Q: What does PBE give for VCo4Ge2 in P42/mnm?
A: The ΔEf is -0.05 eV/atom.

In experiments on GaAs (F-43m), the formation enthalpy is -87.7 kJ/mol (298 K, tin solution calorimetry).
Q: What does PBEsol+D3(BJ) give for GaAs in P63/mmc?
A: The ΔEf is -0.04 eV/atom.

Task: estimate the PBE result for TiNiGeSi in Pmn21 (remark: doubtful: it includes the strain energy of another functional's geometry).
Answer: ΔEf -0.39 eV/atom

Q: What does PET-OMat-S (machine-learned potential) give for Ti2Fe4GeC in R-3m?
A: The ΔEf is 0.03 eV/atom.

Q: What does MS2 give for MgSn5O6 in P4mm (remark: doubtful: it includes the strain energy of another functional's geometry)?
A: The ΔEf is -1.58 eV/atom.

Task: estimate the PBEsol result for PtMgO2 in R-3m.
Answer: ΔEf -1.50 eV/atom

Q: What does revPBE give for IrRu2 in I4/mcm (remark: doubtful: it includes the strain energy of another functional's geometry)?
A: The ΔEf is 0.39 eV/atom.

When SrZrO3 (orthorhombic perovskite, Pnma) is measured, the formation enthalpy is -1768 kJ/mol (powder, 298.15 K, emf third-law analysis combined with binary oxide data).
Task: estimate the SevenNet-l3i5 (machine-learned potential) result for strontium zirconium trioxide in Amm2.
Answer: ΔEf -3.20 eV/atom

Task: estimate the r²SCAN+rVV10 result for NbWMo2S8 in P3m1 (remark: doubtful: it includes the strain energy of another functional's geometry).
Answer: ΔEf -1.06 eV/atom

Q: What does r²SCAN+rVV10 give for K5AgSe3 in P-62m?
A: The ΔEf is -0.99 eV/atom.

Task: estimate the PBEsol result for WS3 in Cmce.
Answer: ΔEf -0.34 eV/atom

Q: What does WC give for Sr3LaTa3O12 in R3m (remark: doubtful: it includes the strain energy of another functional's geometry)?
A: The ΔEf is -3.13 eV/atom.

Task: estimate the PBEsol result for GaAlNSb in R3m.
Answer: ΔEf 0.03 eV/atom

Task: estimate the MACE-MPA-0 (machine-learned potential) result for Fe2Pt3Ni3 in Cmmm.
Answer: ΔEf -0.18 eV/atom

Q: What does LAK give for BiTiO3 in R3m (remark: doubtful: it includes the strain energy of another functional's geometry)?
A: The ΔEf is -2.20 eV/atom.

Task: estimate the r²SCAN+rVV10 result for Sn2GeSi in P3m1 (remark: doubtful: it includes the strain energy of another functional's geometry).
Answer: ΔEf 0.13 eV/atom

Task: estimate the PBEsol result for YAlSi2O7 in C2 (remark: doubtful).
Answer: ΔEf -3.10 eV/atom

In experiments on YTaO4 (M' monoclinic, P2/c), the formation enthalpy is -2067 kJ/mol (powder, 298 K, oxide melt solution calorimetry with literature oxide enthalpies).
Task: estimate the SevenNet-l3i5 (machine-learned potential) result for yttrium orthotantalate in Pmn21.
Answer: ΔEf -3.13 eV/atom

Q: What does LAK give for Sn4Ge4Te9S3 in P1 (remark: doubtful: it includes the strain energy of another functional's geometry)?
A: The ΔEf is -0.15 eV/atom.

Task: estimate the PBE result for MnNi3Ge2 in Pnma.
Answer: ΔEf -0.25 eV/atom

Q: What does LDA give for B2NP in P3m1 (remark: doubtful: it includes the strain energy of another functional's geometry)?
A: The ΔEf is -0.25 eV/atom.

Q: What does r2SCAN give for TiZr2O6 in Immm (remark: doubtful: it includes the strain energy of another functional's geometry)?
A: The ΔEf is -3.44 eV/atom.

Task: estimate the PW91 result for Ga3AlAs4 in Pc (remark: doubtful: it includes the strain energy of another functional's geometry).
Answer: ΔEf -0.40 eV/atom

Task: estimate the PBEsol result for TaW3 in Pm-3n.
Answer: ΔEf 0.12 eV/atom